When the (121) surface of NaAgIn2Se4 in P2/c is calculated with r2SCAN+rVV10, the surface formation energy is 0.46 J/m2. We ran Boltzmann equation in r2SCAN on Ti2SiN in P63/mmc (temperature: 300) (remark: without scattering by electrons; metallic, and in good metals electrons carry most of the heat; the lattice part leaves out scattering by electrons, so may be too high) and found that its orientation-averaged phonon thermal conductivity at 300 K from r²SCAN Boltzmann transport calculations is 22.25 W/(m K), its r2SCAN BTE phonon thermal conductivity κ_ph in the direction of poorest heat conduction at 300 K is 20.79 W/(m K) and its highest-to-lowest directional ratio of lattice thermal conductivity κ_l at 300 K obtained by solving the BTE with r2SCAN force constants is 1.21. We ran r2SCAN+rVV10 on La4Tl8K4SeS11 in Pm and found that its magnetization M is 0.00 μB/atom. We ran r2SCAN+rVV10 on SrSe2 in I4/mcm and found that its magnetization M is 0.00 μB/atom. We ran r2SCANh on Bi3NbO7 in P-1 and found that its E_form is -1.82 eV atom⁻¹. When MoCs3O4 in P-1 is calculated with r2SCAN+U (remark: the magnetic order is undecided), the highest magnetic moment on any atom is 0.46 μB, the μ_0M is 0.06 T and the E(lowest non-FM order) − E(FM) is 0.0 meV per magnetic atom. We ran PBEsol on MoWO6 in Pm and found that its refractive index √ε_∞ (PBEsol) is 2.37 and its lowest phonon energy at the wavevector connecting the VBM and CBM is 10.2 meV. We ran PBEsol on BeIr2Ru2Si2 in Pnma and found that its bulk modulus is 285 GPa. When the (120) CsCuO3 surface in P2_1/c is calculated with r2SCAN+U (remark: perhaps lowered by a distortion), the surface formation energy is 0.17 J/m2. We ran r2SCAN on ScZn2KO4 in R-3m and found that its mass per unit volume is 4.55 g cm⁻³, its energy relative to the most stable decomposition products is 9 meV per atom and its energy of cohesion is 4.72 eV atom⁻¹. When Al4SbAs3 in Pmn2_1 is calculated with HSE06, the calculated E_gap is 2.01 eV. When SiO2 in P4_2/nmc is calculated with r2SCAN, the E_form is -2.89 eV atom⁻¹. Experiment gives SiO2 (phase not stated) a formation enthalpy of -910.7 kJ/mol (298 K). When Ti2HgO5 in P-1 is calculated with r2SCANh, the calculated E_gap is 3.85 eV. When Hf3CaS6 in C2/m is calculated with r2SCAN+rVV10, from the optical spectrum, the free-carrier plasma energy is 3.81 eV. We ran r2SCAN+rVV10 on the (01-18) MgAg2GeTe4 surface in R-3m and found that its surface formation energy is 0.44 J/m2. We ran r2SCAN on LiBe2AlSe4 in I-4 and found that its volume is 19.7 Å³ per atom. When SnK2Si3As6 in C2/c is calculated with r2SCAN, the E_form is -0.34 eV atom⁻¹. We ran r2SCAN+rVV10 on SiS2 in Fdd2 and found that its magnetization M is 0.00 μB/atom. When Rb4O in Pbam is calculated with optB86b-vdW, the magnetization M is 0.00 μB/atom. When Be2ScB in Cmcm (spin-orbit: if heavy) is calculated with isotropic Eliashberg theory in r2SCAN, the isotropic Eliashberg T_c (r2SCAN, SOC-corrected where applicable) is 1.9 K. When delafossite CuAlO2 in R-3m is calculated with the study of doping limits (r2SCAN, against HSE06's band edges), the p-type doping limit above the VBM is -1.52 eV and the depth of the n-type pinning level below the bottom of the conduction band is 1.29 eV. When CaKBr5 in Pnma is calculated with HSEsol, the magnetization M is 0.00 μB/atom. When V4TaC5 in I4/m is calculated with r2SCAN, the mass per unit volume is 7.83 g cm⁻³, the energy relative to the most stable decomposition products is 88 meV per atom, the energy of cohesion is 7.01 eV atom⁻¹ and the density of states at the Fermi level is 0.54 per eV per atom. We ran r2SCAN+rVV10 on the (211) In2SeS2 surface in I4_1md (remark: perhaps lowered by a distortion) and found that its surface formation energy is 0.56 J/m2. When chalcopyrite AlCuTe2 is calculated with r2SCAN, the calculated E_gap is 1.66 eV. Experimentally, it has a band gap of 2.18 eV (single crystal, 80 K, absorption edge from transmission and reflection). When Be24Ba8O31 in P-6 is calculated with r2SCAN, the calculated E_gap is 1.66 eV. When TiZr15Zn16N32 in Pm is calculated with r2SCAN, the bulk modulus is 146 GPa. We ran HSEsol, of the electrons alone, at long wavelengths on AlHg4Tl2Cl9 in P1 and found that its linear birefringence is 0.261 and its refractive index n is 1.861. We ran r2SCAN+rVV10, from the Fermi surface on ScDy4S7 in C2/m and found that its mean plasma energy ħω_p is 2.20 eV. We ran r2SCAN, from the Fermi surface on AlFe2NiTe2 in P6_3/mmc and found that its mean plasma energy ħω_p is 1.68 eV. We ran r2SCAN on NiFeB2 in I4_1md and found that its volume is 8.0 Å³ per atom. When BePtZr in Pnma is calculated with r2SCAN, the mass per unit volume is 10.82 g cm⁻³, the energy relative to the most stable decomposition products is -13 meV per atom, the energy of cohesion is 5.97 eV atom⁻¹ and the density of states at the Fermi level is 0.52 per eV per atom.